Q: What does PET-OMat-S+D3(BJ) (machine-learned potential) give for the (100) surface plane of As1 In2 N1 [Pmn2$_{1}$] (3.9 Å slab)?
A: The surface energy per unit area is 0.6 J/m2.

Q: What does PBEsol give for the (11-20) surface of SnGe2S3 [P3m1] (7.7 Å film)?
A: The valence band maximum below the vacuum level is 4.7 eV.

Task: estimate the LDA result for Sn3Si5 [Cmm2].
Answer: calculated E$_{LUMO}$ − E$_{HOMO}$ 0.000 eV

Task: estimate the PBE+SOC result for a sheet of WSSe [P3m1] (2 layers) (remark: doubtful).
Answer: electron band mass 0.42 mₑ

Q: What does PBEsol give for Al3 Bi1 O6 [R3]?
A: The θ$_{D}$ from elastic constants is 598.0 K.

Task: estimate the PBEsol result for the (110) surface plane of white tin (Sn) (8.2 Å slab).
Answer: average nearest-neighbor distance ⟨d$_{NN}$⟩ 2.967 angstrom, extent of the slab's atomic coordinates along the surface normal 6.179 angstrom and shortest interatomic distance d$_{min}$ 2.967 angstrom

Q: What does SevenNet-l3i5 (machine-learned potential) give for the (100) surface of MnP-type NiSi [Pnma] (7.6 Å film)?
A: The surface energy per unit area is 1.9 J/m2.

Task: estimate the PBE result for Al1 In1 N2 [R3m].
Answer: electron band mass 0.14 mₑ

Task: estimate the SevenNet-0+D3(BJ) (machine-learned potential) result for YScGeSiO7 [P1].
Answer: S-wave velocity of the polycrystalline material 3.474 km s⁻¹ and θ$_{D}$ from elastic constants 496.2 K

Task: estimate the SevenNet-l3i5 (machine-learned potential) result for La1 Nb1 O8 Sc1 Ta1 [Cm] (remark: doubtful: the cell and its end members may not have kept one structure).
Answer: ΔE$_{mix}$ vs. Cm LaScTa$_{2}$O$_{8}$ and Cm LaScNb$_{2}$O$_{8}$ 1.190 meV/atom

Experimentally, Pt (Fm-3m) has a band gap of 0 eV (a metal, no gap).
Q: What does LDA give for hexagonal close-packed Pt?
A: The calculated bandgap energy is 0.0 eV.

Task: estimate the PBE result for GaAl4N5 [C2/m].
Answer: lowest Γ-point phonon frequency excluding acoustic modes (imaginary reported as negative) 177.6 cm-1

Task: estimate the PBEsol result for the (010) surface plane of Cs1 In1 Se3 [P2$_{1}$/c] (11.8 Å slab).
Answer: valence band maximum below the vacuum level 4.7 eV

Experiment gives Hf1 O4 Ti1 (orthorhombic, Pbcn) an optical gap of 3.42 eV (film, annealed, indirect allowed transition, XPS Hf:Ti 0.38:0.62, optical absorption).
Q: What does HSEsol give for Hf1 O4 Ti1 [I4$_{1}$/a]?
A: The calculated bandgap energy is 4.8 eV.

Task: estimate the PBE0@PBE result for the (010) surface plane of Cd2 S1 Te2 Zn1 [Cm] (4.4 Å slab).
Answer: valence band maximum below the vacuum level 6.5 eV

Task: estimate the r2SCAN result for the (010) surface plane of C54 TiGe$_{2}$ [Fddd] (10.7 Å slab).
Answer: E$_{vac}$ − E$_{F}$ 4.7 eV